HSE gives Y4InZn [P4/mmm] a lowest zone-center optical phonon frequency (negative if imaginary) of 63.83 cm-1.

PBEsol+DMFT gives ZrTiF6 [Fm-3m] (remark: not the ground state) a largest persistent d-electron local moment in the paramagnet of 1.943 μB and a largest instantaneous d-shell magnetic moment of 2.004 μB.

BEEF-vdW predicts that ScCuAg [I4mm] has an E_form of -0.2 eV/atom.

r²SCAN gives Ti2PtNiSi2 [Pmn21] a cell volume per atom of 14 A^3/atom.

PET-MAD-S 1.6 (machine-learned potential) gives PtAg5 [P-6m2] a GH of 35.90 GPa, an aggregate Young's modulus Y (VRH) of 96.81 GPa, an energy relative to the P-62m phase of -3.29 meV atom⁻¹, a ν_VRH of 0.348, a longitudinal sound velocity vl (polycrystalline) of 3.586 km s⁻¹ and a transverse wave speed cT in a polycrystalline solid of 1.730 km s⁻¹.

GGA-PBEsol predicts that Mo2CrMn3 [R-3m] has an E_form of -0.1 eV/atom.

GGA-PBEsol predicts that Fe6ZnGe [P4/mmm] (+1.6% biaxial strain in the (001) plane, other dimensions held) has a lowest zone-center optical phonon frequency (negative if imaginary) of 151.4 cm-1.

r²SCAN predicts that MoNbCN [P21/m] has an electronic density of states near the Fermi level (within about 0.2 eV) of 0.400 states/eV per atom.

r²SCAN gives isoferroplatinum (FePt3) (+1.5% uniaxial strain along [110]) (remark: not the ground state) an electronic density of states near the Fermi level (within about 0.2 eV) of 0.719 states/eV per atom, an average electron speed at the Fermi level of 4.263 10⁵ m/s, a spin polarization P close to the Fermi level of -24.43 %, a maximum local spin moment of 3.579 μB, a strain energy of 2.312 meV atom⁻¹ and a uniaxial stress (tension positive) of 3.332 GPa. In the lab, unstrained FePt3 (Pm-3m) shows an ordered moment of 3.3 μB (for Fe, neutron diffraction).

HSE gives Cd3ZnSe4 [R3m] (at 3 GPa) a calculated bandgap of 1.7 eV.

r²SCAN predicts that Sr2CaAl [P4/mmm] has an intrinsic resistivity at 300 K of 34 μΩ cm.

r²SCAN predicts that Ru2C [Pnnm] has a cell parameter a of 4.760 Å, a b-axis lattice constant of 4.934 Å, a c lattice constant of 2.894 Å, a calculated density of 10.46 g/cm³ and an average nearest-neighbor distance of 2.056 Å.